Q: What does vdW-DF2 give for FeNaCs₂Br₆ (space group Fm3̄m, #225) (remark: not the ground state)?
A: The V/N is 34.8 Å^3/atom.

Task: estimate the PET-OMat-S (machine-learned potential) result for Pd₃Cu₃C₂ (space group R32, #155).
Answer: V/N 12.6 Å^3/atom

Q: What does DFT (PBEsol) give for MoFeB₂ (space group Amm2, #38)?
A: The V/N is 9.1 Å^3/atom.

Q: What does HSE06 hybrid DFT give for CdSbS₂Cl (space group C2/m, #12)?
A: The V/N is 24.7 Å^3/atom.
When CdSbS2Cl (Pnma) is measured, the volume is 23.80 Å³/atom (293 K, diffraction).